{"formula": "Hf2Ir6C", "sg": "Fm-3m", "xc": "MACE-MPA-0 (machine-learned potential)", "energy of formation [eV/atom]": -0.7}
{"formula": "Li2BaTe2", "sg": "P-3m1", "xc": "GGA-PBEsol", "remark": "doubtful", "mean electron mass [m_e]": 0.57}
{"formula": "Co2B", "sg": "C2/m", "xc": "AM05", "density of states within about 0.2 eV of the Fermi level [states/eV per atom]": 1.159, "spin polarisation near the Fermi level [%]": -58.38, "largest spin moment on one atom [μB]": 1.071, "experimental value": "Co2B (tetragonal CuAl2-type, I4/mcm): ordered moment 0.8 μB (for Co)"}
{"formula": "RbNaCdSe2", "sg": "I-4m2", "xc": "PET-OMat-S (machine-learned potential)", "lowest optical phonon at the zone centre (negative if imaginary) [cm⁻¹]": 32.91}
{"formula": "Hf3O8Pb", "sg": "Immm, no. 71", "case": "-2% biaxial strain in the (001) plane", "xc": "optB86b-vdW", "computed band gap [eV]": 1.8}
{"formula": "Ti3HfC3N", "sg": "Amm2", "case": "on the lattice of Ti3NbC3N", "xc": "r²SCAN", "phonon-limited resistivity at 300 K [μΩ cm]": 13}
{"formula": "Zr2Ru3PdSi3", "sg": "Amm2", "xc": "WC", "remark": "doubtful: it includes the strain energy of another functional's geometry", "energy of formation [eV/atom]": -0.8}
{"formula": "ordered InP0.4As0.6", "sg": "Cm, no. 8", "case": "at 1.5 GPa", "xc": "HSE", "lattice constant a [Å]": 14.02, "lattice constant b [Å]": 4.230, "lattice constant c [Å]": 10.35, "density [g/cm³]": 5.351, "mean distance to the nearest neighbour [Å]": 2.564, "shortest distance from In to its first shell of neighbours [Å]": 2.541}
{"formula": "Ir3Zn", "sg": "P4/mmm, no. 123", "xc": "GGA-PBEsol", "lowest optical phonon at the zone centre (negative if imaginary) [cm⁻¹]": 104.8}
{"formula": "MgAg2SnS4", "sg": "P-42m", "xc": "r²SCAN+D3(BJ)-ATM", "remark": "without LO-TO splitting", "top optical phonon [cm-1]": 351}
{"formula": "GaY", "sg": "Cmcm, no. 63", "xc": "GGA-PBEsol", "remark": "doubtful: it relaxed to a cell whose proportions differ from the given one's by over 8%", "density of states within about 0.4 eV of the Fermi level [states/eV per atom]": 0.825}
{"formula": "MnCd3Se4", "sg": "P-42m", "xc": "PBEsol+DMFT", "largest lasting moment of a d shell in the paramagnet [μB]": 4.786, "largest instantaneous moment of a d shell [μB]": 4.808}
{"formula": "Al2AsInSb2", "sg": "P3m1, no. 156", "xc": "MACE-MPA-0 (machine-learned potential)", "bulk modulus [GPa]": 49}
{"formula": "ordered Cd0.5Hg0.25Zn0.25S0.25Te0.75", "sg": "Amm2, no. 38", "xc": "DFT-LDA", "volume [Å³/atom]": 29}
{"formula": "RbK3Na4S4", "sg": "I4mm", "case": "+3.6% shear strain between [100] and [001]", "xc": "r²SCAN", "lowest optical phonon at the zone centre (negative if imaginary) [cm⁻¹]": 71.38, "mean electronic relative permittivity": 3.263, "long-wavelength refractive index (mean over directions)": 1.806}
{"formula": "As2Cd3PRbZn", "sg": "Pmm2, no. 25", "case": "on the lattice of RbMg3ZnPAs2", "xc": "HSE", "computed band gap [eV]": 0.9}